| compound | symmetry | system | functional | remark | result | experiment |
|---|---|---|---|---|---|---|
| In5As2Sb3 | Imm2 | (100) surface, 9.0 Å film | rMS-RPBEl | - | EA 3.72 eV | - |
| Pd3Au3Ag | P63/m | (0001) slab, 11.7 Å film | PBEsol | - | surface energy per unit area 1.25 J/m² | - |
| ScMnGe | P4/nmm | (001) slab, 13.4 Å film | LDA | - | total magnetic moment per atom 0.72 μB per atom | - |
| Cs2ZnSnTe4 | I-42m | (100) slab, 13.5 Å film | HSE06 | - | calculated E_g^dir 1.987 eV | - |
| Zr4RuAlC2 | P-6m2 | - | r²SCAN | - | average volume per atom 16.5 Å³/atom | - |
| Ruddlesden-Popper Sr2TiO4 | I4/mmm | Sn substituting for Ti, 1 in 5 | optB88-vdW | - | calculated maximum gap around the Fermi energy 2.400 eV; calculated energy separation between the highest filled and lowest empty states 2.400 eV | undoped Sr2TiO4 (I4/mmm): band gap 3.25 eV (powder, photoelectrochemical photocurrent spectrum) |
| Pd2GeO6 | C2/m | 2D form, 3 layers | HSE06+D3(BJ) | - | ionization potential 9.26 eV | - |
| beta-GaSe | P63/mmc | Cr substituting for Ga, 1 in 16 | SevenNet-0+D3(BJ) (machine-learned potential) | - | substitutional energy 1.81 eV | - |
| Ti4P5 | I4/m | - | HSE06 | - | calculated bandgap 0.00 eV | - |
| FrNa2P | Pmmn | Sb at the P position, 1 in 8 | r²SCAN | - | calculated maximum gap around the Fermi energy 0.432 eV; calculated energy separation between the highest filled and lowest empty states 0.432 eV | - |
| NbO | Pm-3m | In at the Nb position, 1 in 12 | PET-OMat-S (machine-learned potential) | - | substitutional energy 2.38 eV | - |
| NbPtSi | Pnma | (110) slab, 6.6 Å film | HSE06 | - | electronic DOS in a window of about ±0.2 eV centered on the Fermi energy 0.340 states/eV per atom | - |
| TiP2O6F2 | P-3m1 | sheet, 2 layers | HISS | - | electron effective mass m* 1.04 mₑ | - |
| A15 Mo3Ge | - | W at the Mo position, 16.7% W | r²SCAN+D3(BJ) | - | electronic DOS in a window of about ±0.4 eV centered on the Fermi energy 0.466 states/eV per atom | - |
| Al4P3As | P3m1 | Sb substituting for As, 1 in 4 | r²SCAN | - | lattice parameter a 3.919 Å; c lattice constant 12.88 Å; average distance from the dopant site to its 4 nearest neighbors 2.567 Å; volume change per atom 1.702 % | - |
| Ga2Al2PAs3 | Fmm2 | neutral As self-interstitial, 40-atom cell, from the pure elements | rev-vdW-DF2 | doubtful: it includes the strain energy of another functional's geometry | formation energy E_f 3.68 eV | - |